First-principles data

Crystal, Symmetry, System, Functional, Remark, Result, expt.
tantala (Ta₂O₅), Pmmn, -0.5% equibiaxial strain in (100), DFT-PBE, -, a 3.879 Å; b-axis lattice constant 13.04 Å; cell length c 3.890 Å; D_calc 7.460 g cm⁻³; average nearest-neighbour interatomic distance 1.918 Å; shortest Ta nearest-neighbour distance 1.876 Å, unstrained Ta2O5 (phase not stated): density 8.2 g/cm³ (printed as specific gravity)
rock-salt aluminum nitride, -, pressure: 6 GPa, DFT-PBE, -, calculated min. direct gap 5.862 eV, "AlN (F-43m): smallest direct gap 5.93 eV (film, spectroscopic ellipsometry)"
WMoTe₄, C2/m, +0.75% uniaxial strain parallel to [010], rev-vdW-DF2, -, elastic strain energy 0.500 meV/atom; axial stress under uniaxial loading (tensile positive) 0.878 GPa, -
CaPb₂Zr₃O₉, Amm2, -, DFT-PBEsol, -, orientationally averaged effective hole mass (harmonic average) 1.642 m0, -
Mg₂InGa₃O₈, R-3m, -, DFT (LDA), -, calculated min. direct gap 2.579 eV, -
Pb₄SSeTe₂, Pmm2, +1.6% equibiaxial strain in (001), DFT-PBE, -, calculated min. direct gap 0.527 eV, -
PtCdSi, F-43m, -, DFT-r2SCAN, -, density of electronic states g(E) within roughly 0.2 eV on either side of the Fermi level 0.401 states/eV per atom; average Fermi velocity 10.17 10⁵ m/s, -
Ag₅Ti₂F₁₃, C2/m, -, PET-MAD-S 1.6 (machine-learned potential), -, mean atomic volume 13.5 A^3/atom, -
Mg₂CdCaSe₄, Cm, "+3% equibiaxial strain in (001), other strain components zero", DFT-r2SCAN, -, CBM effective mass 0.21 m0, -
Nb₄AlC₃ MAX phase, -, sheared by +3.6% between the [1-100] and [11-20] axes, rev-vdW-DF2, -, calculated bandgap energy 0.00 eV, "unstrained Nb4AlC3 (Ti4AlN3 type, P63/mmc): band gap 0 eV (metallic, no gap)"
cubic rubidium hexafluoromanganate(IV), -, -, DFT-PBEsol, -, mean atomic volume 16.8 A^3/atom, volume 16.64 Å³/atom (diffraction)
SrMgTi2O6, I4mm, -, DFT (LDA), -, calculated bandgap energy 2.46 eV, -
lithium disilicate (Li₂Si₂O₅), I4₁/a, -, DFT-PBE, doubtful, orientationally averaged effective hole mass (harmonic average) 1.808 m0, -
K₂CuAsCl₆, Fm-3m, -, DFT-PBEsol, -, formation energy from the elements -1.21 eV per atom, -
EuRhAs₂, Pnma, -, PBE+U, -, a 21.27 Å; b-axis lattice constant 4.003 Å; cell length c 4.105 Å, -
CoAgSi₂, Pmn2₁, lattice parameters set to CoCuSi₂ values, DFT-PBE, -, density of electronic states g(E) within roughly 0.2 eV on either side of the Fermi level 0.339 states/eV per atom, -
In₃AlN₄, Pm, +1.5% equibiaxial strain in (001), LAK, -, CBM effective mass 0.13 m0, -
Pb₂HfSnO₆, P4/mmm, pressure: 5 GPa, DFT-PBEsol, -, CBM effective mass 0.27 m0, -
LaH2F, P6/mmm, -, PW91, without LO-TO splitting, maximum zone-center phonon frequency (no LO-TO splitting) 1108 cm⁻¹, -
MgZnO2, P4/mmm, -, TPSS, -, orientationally averaged effective hole mass (harmonic average) 0.750 m0, -
BaSrPd₄Sb₄, C2/m, -, DFT-PBEsol, doubtful: it includes the strain energy of another functional's geometry, formation energy from the elements -0.78 eV per atom, -
sodium metastannate (Na₂SnO₃), Cmcm, -, DFT-PBEsol, -, Debye temperature from elastic constants 352.9 K, -
Sn₃CO₈, C2, -, DFT-PBEsol, without LO-TO splitting, maximum zone-center phonon frequency (no LO-TO splitting) 1164 cm⁻¹, -
CdZnSSe, P3m1, -1.5% equibiaxial strain in (0001), DFT (LDA), -, ε_⊥ (normal to the (0001) plane) 1.077 %, -